Calculated properties

At the r2SCAN level, PbGeP2Se6 [P2_1, monoclinic] shows a calculated density of 5.05 g/cm^3, an energy above the convex hull of competing phases of 41 meV atom⁻¹ and a cohesive energy of 3.15 eV per atom.
At the r2SCAN level, ScNb2C2P [P63/mmc] shows a magnetization M of 0.00 μB per atom.
At the a calculation of effective masses (r²SCAN on HSE06's structure, without spin-orbit coupling) level, ZnMg2P2 [P3m1, trigonal] shows an absolute VBM offset between spin channels of 0.00 eV and a larger of the average electron and hole effective masses in r2SCAN of 0.45 mₑ.
According to PBEsol, Reuss's bound at 300 K, SnPa5Sb3 [P6_3/mcm, hexagonal] has a bulk modulus in the Reuss approximation at room temperature calculated with the PBEsol functional of 105.3 GPa.
At the r2SCAN level, TcReB4 [P-6m2, hexagonal] shows a calculated density of 10.04 g/cm^3, an energy above the convex hull of competing phases of -2 meV atom⁻¹, a cohesive energy of 6.90 eV per atom and an electronic DOS g(E_F) of 0.20 per eV per atom.
At the r2SCAN level, CdTiB2O6 [R-3, rhombohedral] shows an average volume per atom of 10.1 A^3/atom.
At the r2SCAN level, GaMg2B2 [P6_3/mmc, hexagonal] (wavelength: 830, thickness: 10) shows a lowest plasma energy E_p over electric-field directions of 4.16 eV and a lowest plasmon excitation energy of 16.57 eV.
At the PBEsol, quasi-harmonic to first order level, Mg2Pd2In [P4/mbm] shows an α_L (directional mean, 300 K, PBEsol) of 16.8 10⁻⁶/K, a DFT-PBEsol average linear TEC in the range 300–1000 K of 17.4 10⁻⁶/K and a mode-averaged Grüneisen parameter at room temperature calculated with the PBEsol functional of 1.77.
At the r2SCAN level, Tc2ThSi2 [I4/mmm, tetragonal] shows a calculated density of 9.04 g/cm^3, an energy above the convex hull of competing phases of -1 meV atom⁻¹, a cohesive energy of 6.25 eV per atom and an electronic DOS g(E_F) of 0.89 per eV per atom.
According to r²SCAN's harmonic phonons, and in part a learned potential's expansion of a structure that it relaxed and DFT didn't, cubic perovskite MgRbH3 has a zero-point renormalisation (ZPR) of the bandgap using r2SCAN phonons of -582 meV, a vibrational correction to the static bandgap at room temperature from r2SCAN lattice dynamics of -647 meV and a rate of band-gap change with temperature around 300 K, using r2SCAN lattice dynamics of -0.388 meV/K.
At the PBEsol level, Zn2MgTm [Fm-3m, cubic] shows a PBEsol orientation-averaged coefficient of linear thermal expansion α at room temperature in the full quasiharmonic approximation of 16.9 10⁻⁶/K, a PBEsol percentage of the other modes' thermal expansion cancelled at room temperature by phonons that stiffen on expansion of 0.0 % and a mismatch in average coefficient of linear thermal expansion (CLTE) at room temperature against a reference of 21 × 10⁻⁶/K (PBEsol) of 5.3 10⁻⁶/K.
At the r²SCAN+rVV10 level, A15 Nb3Te shows a calculated density of 9.30 g/cm^3, an energy above the convex hull of competing phases of 0 meV atom⁻¹, a cohesive energy of 5.97 eV per atom and an electronic DOS g(E_F) of 0.50 per eV per atom.
At the Boltzmann equation in PET-MAD, on a structure that the potential relaxed and DFT didn't level, Ag2CuK3P2 [C2/m, monoclinic] (temperature: 300) shows an average phonon thermal conductivity at room temperature from Boltzmann transport with an ML potential of 0.85 W/m·K, a largest eigenvalue of the κ_l tensor at room temperature (MLIP + BTE) of 0.87 W/m·K, a smallest principal value of the MLIP-based BTE lattice thermal conductivity tensor at room temperature of 0.81 W/m·K, a ratio of maximum to minimum directional lattice thermal conductivity at room temperature from the Boltzmann transport equation with a machine learning interatomic potential of 1.08, a directionally averaged lattice thermal conductivity κ_L of the isotopically pure crystal at room temperature from the phonon BTE with an ML potential of 0.85 W/m·K and an average phonon linewidth-to-frequency ratio at room temperature from the Boltzmann transport equation with a machine-learned interatomic potential of 4.3 %.
At the r2SCAN level, SnGaCa2 [Amm2, orthorhombic] shows an average volume per atom of 28.3 A^3/atom.
According to Boltzmann transport with scattering in proportion to the density of states (r²SCAN's bands fitted to HSE06's, with spin-orbit coupling), RuMg2H4 [Cmcm, orthorhombic] (temperature: 600, bands: hse06, doping: 20) has a Seebeck coefficient at 600 K and an electron concentration of 10²⁰ cm⁻³ with a scattering rate proportional to the density of states of -198 uV/K and a thermopower at p = 10²⁰ cm⁻³ and T = 600 K with a scattering rate proportional to the density of states of 85 uV/K.
At the r2SCAN level, RhLaSi3 [I4mm, tetragonal] shows a ρ(300 K) of 30.2 μΩ cm.
At the r²SCAN+rVV10 level, Rh6MgP4 [P-6m2, hexagonal] shows an average volume per atom of 13.6 A^3/atom. Experimentally, Rh6MgP4 (P-6m2) has a volume of 13.69 Å³/atom (diffraction).
At the r2SCAN level, SrIn4 [I4/mmm] shows a calculated density of 6.22 g/cm^3, an energy above the convex hull of competing phases of -12 meV atom⁻¹, a cohesive energy of 2.69 eV per atom and an electronic DOS g(E_F) of 0.18 per eV per atom.
At the r²SCAN+rVV10 level, NaGeBO4 [R3c, rhombohedral] (remark: without LO-TO splitting) shows a top zone-centre optical mode of 1090 cm^-1.
According to PBEsol, HfMgAc2O6 [P2_1/c, monoclinic] has an enthalpy of formation of -3.38 eV per atom.
At the r²SCAN+rVV10 level, Rb2Te3 [Pnma, orthorhombic] (remark: without LO-TO splitting) shows a top zone-centre optical mode of 156 cm^-1.
According to r2SCAN, InAu2Li4Ge [P-4m2, tetragonal] has a photon-energy span of the hyperbolic band of 0.00 eV, a chroma C* of 45, a L* of 87, a red–green coordinate a* of -5, a color coordinate b* of 45 and a lowest plasma energy E_p over electric-field directions of 5.36 eV.
At the PBEsol with the coupling to phonons level, LaIrP [I41md] shows a Sommerfeld coefficient of 7.22 mJ/(mol K²).
According to r²SCAN, of the electrons alone, at long wavelengths, SnLiP [P6_3mc, hexagonal] has an optical index n of 3.260 and an optical birefringence of 0.426.
According to r2SCAN, Co2Ni2BeB4 [Immm] has a calculated density of 6.53 g/cm^3, an energy above the convex hull of competing phases of 65 meV atom⁻¹, a cohesive energy of 5.48 eV per atom and an electronic DOS g(E_F) of 0.45 per eV per atom.
At the r2SCAN level, LiTiO4B [Pnma, orthorhombic] shows an enthalpy of formation of -2.84 eV per atom.
According to r2SCAN, CsVWO6 [Cm] has a high-frequency dielectric constant of 3.64, a lowest optical phonon frequency of 43 cm^-1, a maximum zone-center phonon frequency with LO-TO splitting of 1015 cm^-1, a largest principal refractive index of 1.99 and a maximum principal value of the vanadium Born effective charge tensor of 5.24 e.
According to r²SCAN+rVV10, BeK2Se2 [Ibam, orthorhombic] has an average volume per atom of 26.2 A^3/atom.
According to r²SCAN+D4, GeTe [Pnma] has a minimum energy spacing between the highest and second-highest valence bands near the band edge of 0.21 eV, a lowest hole effective mass in any crystal direction of 0.19 mₑ, a m_h* along the heaviest direction of 1.16 mₑ, a splitting between the top two valence bands at the VBM of 0.39 eV and an average in-plane m_e* of 1.53 mₑ. Experiment gives GeTe (R3m) a hole mass of 0.3 m_e (2e+20 carriers per cm³, density-of-states).
According to HSE06, K2Pd3Te4 [R-3m] has a computed minimum direct band gap of 0.99 eV.
At the rev-vdW-DF2 level, NbInS2 [P-6m2, hexagonal] shows an average volume per atom of 20.8 A^3/atom.
At the r²SCAN+rVV10 level, Lu2PBr2 [P-3m1, trigonal] shows an average volume per atom of 25.1 A^3/atom.